## calcite-type iron(III) borate in R-3c, No. 167
AM05 results
lattice constant a: 4.612 Å
lattice constant c: 14.398 Å
experimental value: a = 4.626, c = 14.493 Å (diffraction)

## AlB2-type niobium diboride in P6/mmm, No. 191
BLYP results
formation energy: -0.57 eV/atom
experimental value: formation enthalpy -247 kJ/mol (298 K, oxygen bomb calorimetry)

## C15 Fe2Gd in Fd-3m, No. 227
BLYP results
lattice constant a: 7.410 Å
experimental value: a = 7.389 Å (MgCu2 type, X-ray diffraction)

## orthorhombic Ag2SO4 in Fddd
HSEsol results
lattice constant a: 5.623 Å
lattice constant b: 10.776 Å
lattice constant c: 12.393 Å
experimental value: a = 5.82 Å (oF56, on the paper's own axes)

## Ba3ThSe7 in Imm2
SCAN results
volume: 31.9 Å³/atom

## spinel cadmium indium oxide, based on the r2SCAN crystal structure
DD-r2SCANH with spin-orbit coupling results
calculated least direct gap: 3.47 eV

## manganese germanium diarsenide in I-42d, No. 122
HSEsol results
spin moment of Mn: 4.26 μB

## Laves phase Bi2Rb
BEEF-vdW results
longitudinal speed of sound: 2.33 km/s
transverse speed of sound: 1.12 km/s
Debye temperature: 110 K
experimental value: Debye temperature 127 K (single crystal, calorimetric, low-temperature specific heat)

## beta-uranic oxide
vdW-DF2 results
volume: 16.6 Å³/atom
experimental value: UO3 (Pm-3m): volume 17.82 Å³/atom (diffraction)

## rock salt lithium hydride, based on the r2SCAN crystal structure
G₀W₀@HSE06 results
calculated band gap: 5.57 eV

## alpha-Sm in R-3m
B3LYP results
lattice constant a: 3.719 Å
lattice constant c: 26.628 Å
experimental value: a = 3.621, c = 26.25 Å (9R, hexagonal axes)

## cadmium thiochromite thiospinel
hybrid DFT (HSE06) results
remark: of the electrons alone, at long wavelengths
refractive index: 2.70
birefringence: 0.000
experimental value: refractive index 2.84 (spinel, at 10000 nm, 298 K, ellipsometry)

## Au2V in Cmcm, No. 63
rev-vdW-DF2 results
formation energy: -0.04 eV/atom

## MgBa3Sb2O9 in P63/mmc, No. 194
revPBE results
volume: 15.2 Å³/atom
experimental value: volume 14.21 Å³/atom (diffraction)

## Ta4AlC3 in P63/mmc
revPBE results
formation energy: -0.56 eV/atom

## potassium hydride in Fm-3m, No. 225
DFT (r2SCAN) results
lattice constant a: 5.658 Å
experimental value: a = 5.71 Å (powder, 300 K)

## NaCaB5O6(OH)6·5H2O in P-1
SCAN results
bulk modulus: 42 GPa

## elpasolite caesium sodium bismuth chloride
PBE0 results
calculated band gap: 5.38 eV
experimental value: optical gap 3.42 eV (UV-vis absorption)

## sodalite-type WAl6Ca4O16 in I-43m, No. 217
PBE+U results
volume: 15.7 Å³/atom
experimental value: volume 14.85 Å³/atom (diffraction)

## Cr3C2 in Pnma
vdW-DF2 results
volume: 9.3 Å³/atom
experimental value: volume 8.98 Å³/atom (diffraction)

## NaCl-type ytterbium(III) phosphide
PBE+D3 results
elastic constant C33: 193 GPa
elastic constant C44: 25.6 GPa
elastic constant C66: 25.6 GPa
experimental value: C44 62 GPa (NaCl structure, single crystal, Brillouin scattering)

## montebrasite (LiAlPO5H)
DFT (PBEsol) results
volume: 9.0 Å³/atom
experimental value: volume 8.90 Å³/atom (diffraction)

## caesium bismuth telluride in C2/m, No. 12, structure relaxed with r2SCAN+rVV10
G0W0 and the Wannier-Mott model, for the lowest exciton, which may be dark or indirect results
remark: with the binding by the Wannier–Mott model
calculated optical gap: 0.75 eV
experimental value: band gap 0.1 eV (powder, 295 K, infrared diffuse reflectance)

## Zn3As2 in P42/nmc, on the r2SCAN structure
G₀W₀@r2SCAN results
calculated band gap: 0.57 eV
experimental value: Zn3As2 (α): band gap 0.93 eV (298 K)